Within PET-OMAD-S (machine-learned potential), ordered Ge1.5Si1.5N4 (space group R3) is found to have a C44 of 100.8 GPa, a Voigt-Reuss-Hill Poisson ratio ν_VRH of 0.280, an empirically predicted hardness HV of 17.38 GPa, a vL (polycrystal) of 8.940 km s⁻¹, an aggregate shear-wave velocity VS of 4.944 km s⁻¹ and a Debye temperature from elastic wave velocities of 750.5 K.
La2Ag4AlGa (space group R-3m) was studied in LDA, where its density of states within about 0.2 eV of the Fermi energy equals 0.411 states/eV per atom.
NiCo2FeB2 (space group Fmm2) was studied in GGA-PBEsol, where its V/N equals 8.5 Å³ per atom.
Within r²SCAN, Sn3Sr2Ba2Si5 (space group Cm) (-3% (001) biaxial strain) (remark: doubtful) is found to have a strain energy per atom of 19.82 meV per atom.
Within GGA-PBE, CuGdLaO4 (space group I4mm) (-0.75% (001) biaxial strain) (remark: doubtful) is found to have a density of states within about 0.2 eV of the Fermi energy of 0.112 states/eV per atom and a spin polarisation in the vicinity of the Fermi level of 8.12 %.
Within GGA-PBEsol, HgAgSbS3 (space group Cc) is found to have an E_f of -0.18 eV atom⁻¹.
Ni3PtGeSi3 (space group Pm) ((001)-plane biaxial strain: +2.4%, cell clamped out of plane) was studied in GGA-PBE, where its average distance from each atom to its closest neighbor equals 2.367 Å, its minimum distance from Si to its nearest neighbors equals 2.306 Å and its d_max from Si to its first coordination shell equals 2.814 Å.
SnVS2Se2 (space group P3m1) (+1.6% (0001) biaxial strain) was studied in r2SCAN+D3(BJ), where its density of states within about 0.2 eV of the Fermi energy equals 0.350 states/eV per atom, its spin polarisation in the vicinity of the Fermi level equals 80.21 %, its maximum atom-resolved spin moment equals 1.443 Bohr magnetons, its strain energy per atom equals 4.447 meV per atom and its mean biaxial stress (tension positive) equals 1.962 GPa.
TiMoSi2 (space group P21/m) (-3.6% uniaxial strain along [001]) was studied in GGA-PBEsol, where its d_max from Mo to its first coordination shell equals 2.592 Å and its average strain perpendicular to the loading direction equals 1.106 %.
As measured, MoCaBa2O6 (Fm-3m) has a highest zone-centre phonon of 802 cm⁻¹ (powder, Raman). Within GGA-PBEsol, MoCaBa2O6 (space group Fm-3m) (remark: without LO-TO splitting) is found to have an ω_max(Γ) of 806 1/cm.
Within HSE06, Sc2InAlN4 (space group Pmmm) is found to have a computed smallest direct gap of 2.006 eV.
Within GGA-PBE, Sn3CGe2 (space group I-4m2) ((001)-plane biaxial strain: +2.25%, cell clamped out of plane) is found to have an average distance from each atom to its closest neighbor of 2.529 Å, a minimum distance from Ge to its nearest neighbors of 2.661 Å and a d_max from Ge to its first coordination shell of 2.668 Å.
Within GGA-PBE, CoHfAs (space group Pnma) is found to have an E_f of -0.81 eV atom⁻¹.
Within PET-OMAD-S (machine-learned potential), cadmium tin phosphide (space group R3m) (uniaxial strain ∥ [0001]: -0.75%) is found to have a V/N of 25.1 Å³ per atom.
HfSiO4 (space group Cmmm) (+3% shear strain between [010] and [100]) was studied in GGA-PBE, where its harmonic average of the effective mass of holes over crystal directions equals 1.806 mₑ, its strain energy per atom equals 2.103 meV per atom and its τ equals 2.136 GPa.
SnMnCu2Te4 (space group I-42m) was studied in GGA-PBE, where its total magnetic moment per atom equals 0.58 μB/atom.
Within PET-OMat-S (machine-learned potential), AuAgGa6 (space group R-3m) is found to have an E_f of -0.01 eV atom⁻¹.
Within LDA, Ti2CTe2 (space group I4/mmm) is found to have a V/N of 21.1 Å³ per atom.
Within GGA-PBEsol, MgZnO2 (space group P3m1) (+1% uniaxial strain along [0001]) is found to have a harmonic average of the effective mass of holes over crystal directions of 0.930 mₑ, a strain energy per atom of 0.375 meV per atom and a uniaxial stress (+ tensile, − compressive) of 1.167 GPa.
Within GGA-PBE, a sheet of bismuth trichloride is found to have a valence band maximum below the vacuum level of 7.39 eV.
AlTiNbO6 (space group P42nm) was studied in GGA-PBEsol, where its harmonic average of the effective mass of holes over crystal directions equals 1.929 mₑ.
Experiment gives unstrained ZnS (phase not stated) a hole mass of 0.57 m_e (weighted average). Within GGA-PBEsol, 15R-ZnS (space group R3m) (+2.25% shear strain between [1-100] and [0001]) is found to have a harmonic average of the effective mass of holes over crystal directions of 0.415 mₑ, a strain energy per atom of 0.901 meV per atom and a τ of 0.666 GPa.
Within GGA-PBEsol, GaGeSbTe4 (space group I-4m2) is found to have an a of 5.897 Å, a lattice parameter c of 11.46 Å, a ρ_calc of 6.456 g/cc and an average distance from each atom to its closest neighbor of 2.890 Å.
Within GGA-PBE, MoWTi2Si4 (space group Pm) (+2% (001) biaxial strain) is found to have a V/N of 14.9 Å³ per atom.